| Crystal | Symmetry | System | Theory | Remark | Result | lab value |
|---|---|---|---|---|---|---|
| TaGaBa₂N₄ | P4mm | - | revPBE | - | theoretical bandgap 0.78 eV | - |
| InAgPdFe | F-43m | at 4 GPa | PBE | - | net magnetic moment μ 0.77 μB per atom | - |
| anti-Th3P4-type La₄Sb₃ | - | - | revTPSS | doubtful | average DOS within approximately ±0.4 eV of the Fermi level 0.928 states/eV per atom | - |
| HgZn₇S₈ | P3m1 | - | MACE-MPA-0 (machine-learned potential) | without LO-TO splitting | highest optical phonon frequency at Γ 307 cm-1 | - |
| Si7C | P3m1 | - | LDA | doubtful: it includes the strain energy of another functional's geometry | formation energy 0.25 eV per atom | - |
| ZrSnSi₂O₈ | P3m1 | - | PBEsol | doubtful | direction-averaged hole mass mh (harmonic mean) 2.214 m_e | - |
| AlGa₂PAs₂ | I-4m2 | (100)-plane biaxial strain: -3.6% | HSE06@PBE | - | theoretical bandgap 1.29 eV | - |
| MoN | P63/mmc | +1.6% biaxial strain in the (0001) plane, other dimensions held | PET-OMat-S (machine-learned potential) | - | total energy per atom referenced to zero strain 12.63 meV/atom; mean in-plane normal stress in the tension-positive convention 12.06 GPa | - |
| Ti3IrSi4 | Pm | - | PBEsol | - | average DOS within approximately ±0.2 eV of the Fermi level 0.555 states/eV per atom | - |
| α-quartz silicon(IV) oxide | P3₂21 | +3.6% equibiaxial strain in (0001), other strain components zero | HSE06@PBE | - | theoretical smallest direct gap 7.786 eV | unstrained SiO2 (P42/mnm): optical gap = 8.75 eV (single crystal, 290 K, optical absorption threshold) |
| Ni₂FeO₃ | P-3m1 | - | r2SCAN | - | average DOS within approximately ±0.2 eV of the Fermi level 0.493 states/eV per atom; spin polarization near the Fermi level -100 %; highest spin moment of any atom 3.745 Bohr magnetons | - |
| HfSc₂CaO₆ | R32 | - | vdW-DF-cx | - | theoretical bandgap 2.94 eV | - |
| indium oxide fluoride (InOF) | Fddd | - | r²SCAN+rVV10 | - | softest optical mode frequency at q = 0 (negative if unstable) -38.55 cm-1 | - |
| Hg₃K₂Ge₂S₈ | C2 | - | PBE+D3(BJ) | doubtful: it includes the strain energy of another functional's geometry | formation energy -0.64 eV per atom | - |
| BaAg2ZrTe4 | Cmm2 | +2% uniaxial strain along [100] | PBE | - | cell length a 8.995 Å; b lattice parameter 10.61 Å; c-axis lattice parameter 5.993 Å; crystal density 5.545 g/cc; ⟨dNN⟩ 2.851 Å; minimum distance from Zr to its nearest neighbors 2.731 Å | - |
| aluminium orthophosphate (AlPO₄) | P2₁ | (010)-plane biaxial strain: -1.5% | LDA | - | theoretical bandgap 5.86 eV | unstrained AlPO4 (phase not stated): optical gap = 8.1 eV |
| Na₆Te₅O | P31m | - | PBEsol | doubtful | average DOS within approximately ±0.4 eV of the Fermi level 0.328 states/eV per atom | - |
| Ni₂PdPtGe₄ | Pm | - | vdW-DF-C09 | - | theoretical bandgap 0.00 eV | - |
| Bi₄S₃Te₃ | R3m | - | PBE+D3(BJ) | - | softest optical mode frequency at q = 0 (negative if unstable) 19.49 cm-1 | - |
| Zn₂SeTe | P-6m2 | - | r2SCAN | doubtful: it includes the strain energy of another functional's geometry | formation energy -0.32 eV per atom | - |
| cubic perovskite barium metastannate | - | uniaxial strain ∥ [110]: -0.75% | PBEsol | - | theoretical bandgap 0.89 eV | unstrained BaSnO3 (cubic perovskite, Pm-3m): band gap = 3.0 eV (indirect, approximate) |
| CuNa₂F₄ | P2₁/c | uniaxial strain ∥ [010]: +1% | PBE | - | highest spin moment of any atom 0.710 Bohr magnetons; total energy per atom referenced to zero strain 0.079 meV/atom; σ_uniaxial (tensile > 0) 0.402 GPa | - |
| manganese(II) chromite (MnCr₂O₄) | F-43m | (001)-plane biaxial strain: +1% | SevenNet-0 (machine-learned potential) | - | atomic volume 11.4 A^3/atom | unstrained MnCr2O4 (Fd-3m): volume = 10.72 Å³/atom (diffraction) |
| InAlAs₂ | P3m1 | - | HSEsol | - | theoretical bandgap 0.00 eV | - |
| tetragonal yttrium oxide chloride | - | strained +3.38% in shear between [001] and [100] | r2SCAN | - | total energy per atom referenced to zero strain 1.853 meV/atom; τ 1.034 GPa | - |
| MgGe₂O₃ | - | 2D form | PBE+D3(BJ) | - | theoretical bandgap 2.58 eV | - |
| germanous oxide (GeO) | Cmc2₁ | - | rev-vdW-DF2 | - | cell length a 4.495 Å; b lattice parameter 4.782 Å; c-axis lattice parameter 11.21 Å; crystal density 4.887 g/cc; ⟨dNN⟩ 1.955 Å; minimum distance from O to its nearest neighbors 1.954 Å | - |
| zirconium titanate (ZrTiO₄) | I4₁/amd | - | rigid-ion Morse (force field) | - | atomic volume 12.4 A^3/atom | - |
| Hf₂S₂TeSe | P3m1 | - | r2SCAN | - | average DOS within approximately ±0.4 eV of the Fermi level 0.137 states/eV per atom | - |
| elemental bismuth-V | - | - | PBEsol | - | average DOS within approximately ±0.4 eV of the Fermi level 0.678 states/eV per atom | - |
| Cd₂SSe | P-4m2 | (001)-plane biaxial strain: +3% | GW (G0W0@LDA) | - | theoretical bandgap 1.36 eV | - |
| lithium bismuthate (LiBiO₃) | R-3c | - | HSE06+D3(BJ)-ATM | - | theoretical smallest direct gap 1.779 eV | LiBiO3 (Pccn): optical gap = 1.7 eV (diffuse reflectance) |